Calculated properties

Formula  System  Method  Average volume per atom [Å^3/atom]  observed
2H delafossite copper aluminum oxide  +1% (0001) biaxial strain  DFT-PBEsol  10.1  unstrained CuAlO2 (P63/mmc): volume 9.99 Å³/atom (diffraction)